Simulation summary

Al2 Cu2 Hf1 Mg1 Pd2 (space group #115)
functional: r²SCAN
magnesium electric field gradient (Vzz): 0.17 ×10²¹ V/m²
asymmetry parameter of the electric field gradient at Mg: 0.00
modulus of the magnesium nuclear quadrupole coupling e²Qq/h: 0.803 MHz
highest nuclear quadrupole resonance frequency of magnesium: 0.241 MHz
hafnium electric field gradient (Vzz): -6.78 ×10²¹ V/m²
asymmetry parameter of the electric field gradient at Hf: 0.00

Bi1 O2 S1 Y1 (space group #156)
functional: r2SCAN shifted to the HSE06 gap
direct absorption onset at α = 1 μm⁻¹: 3.79 eV
theoretical absorption threshold measured from the band-gap energy: 0.47 eV
direct absorption onset at α = 10 μm⁻¹: 3.85 eV
absorption coefficient at 589 nm from direct transitions: 0.00 per μm
theoretical maximum power conversion efficiency of a 0.5 μm thick solar cell from direct absorption: 0.3 %

Ag2 Hf1 S3 (space group #12)
functional: r²SCAN
cell volume per atom: 19.9 Å3/atom
measured: Ag2 Hf1 S3 (Cmce): volume 20.21 Å³/atom (diffraction)

As6 Ir1 Rh1 (space group #12)
functional: r²SCAN
Fermi-level DOS projected onto Rh 4d orbitals (per eV per Rh atom): 0.003
Fermi-level DOS projected onto Ir 5d orbitals (per eV per Ir atom): 0.001
Fermi-level DOS projected onto As 4s orbitals (per eV per As atom): 0.00
Fermi-level DOS projected onto As 4p orbitals (per eV per As atom): 0.00

BaAg2Ga (space group P63/mmc)
functional: r²SCAN
4p orbital population per Ga atom (occupied states): 3.0
normalized first moment of the occupied Ga 4p projected density of states about EF: -2.08 eV

Ca2 Ga1 Rh2 Zn3 (space group #8)
functional: r²SCAN
450 nm reflectance: 57 %
550 nm reflectance: 58 %
633 nm reflectance: 59 %
650 nm reflectance: 60 %

C8H16Cl6O5Re2 (space group P-1)
functional: r2SCAN+rVV10
cell volume per atom: 11.9 Å3/atom

Cl6 H2 Se1 (space group #15)
functional: HSE06
theoretical lowest direct bandgap: 3.85 eV
theoretical energy gap including spin-orbit interaction: 3.73 eV

SrAg2GeSe2S2 (space group C2)
functional: r²SCAN
sulfur electric field gradient (Vzz): 12.8 ×10²¹ V/m²
asymmetry parameter of the electric field gradient at S: 0.55
modulus of the sulfur nuclear quadrupole coupling e²Qq/h: 21.4 MHz
highest nuclear quadrupole resonance frequency of sulfur: 11.2 MHz

Pd5 Sc1 Se1 (space group #123)
functional: r²SCAN
elastic stiffness constant C11: 190 GPa
elastic stiffness constant C12: 122 GPa
elastic stiffness constant C13: 120 GPa
elastic stiffness constant C33: 178 GPa
elastic stiffness constant C44: 59.6 GPa
elastic stiffness constant C66: 65.1 GPa

Cu1 Mn1 S4 V1 (space group #74)
functional: r²SCAN
nearest-neighbour Cu–S distance: 2.25 angstrom
nearest-neighbour Mn–S distance: 2.39 angstrom
nearest-neighbour V–S distance: 2.40 angstrom

C17H12FNO3 (space group P21)
functional: HSE06
theoretical lowest direct bandgap: 3.71 eV
theoretical energy gap including spin-orbit interaction: 3.63 eV